{"formula": "Co2RhNi3Mg6", "sg": "Immm", "case": "-2% biaxial strain in the (001) plane", "xc": "PBEsol", "volume [Å3/atom]": 13.3}
{"formula": "InAl₂N₃", "sg": "P3m1", "case": "at 3 GPa", "xc": "PET-OMAD-S (machine-learned potential)", "volume [Å3/atom]": 11.9}
{"formula": "Mg2Y", "sg": "Fd-3m", "xc": "SevenNet-l3i5 (machine-learned potential)", "volume [Å3/atom]": 26.0, "observed": "Mg2Y (P63/mmc): volume 25.65 Å³/atom (diffraction)"}
{"formula": "La₂Mn₂O₃Te₂", "sg": "I4/mmm", "case": "-0.8% biaxial strain in the (100) plane", "xc": "HSE06", "volume [Å3/atom]": 19.9}
{"formula": "Rb2CaThS4", "sg": "P2/m", "xc": "r2SCAN+rVV10", "volume [Å3/atom]": 28.7}
{"formula": "NiCu₂", "sg": "I4/mmm", "xc": "vdW-DF-C09", "volume [Å3/atom]": 10.9}
{"formula": "Sc2Zn3Al", "sg": "Cm", "xc": "PET-OMAD-S (machine-learned potential)", "volume [Å3/atom]": 17.1}
{"formula": "BaLaCoSe₄", "sg": "I4mm", "xc": "mBEEF", "volume [Å3/atom]": 26.4}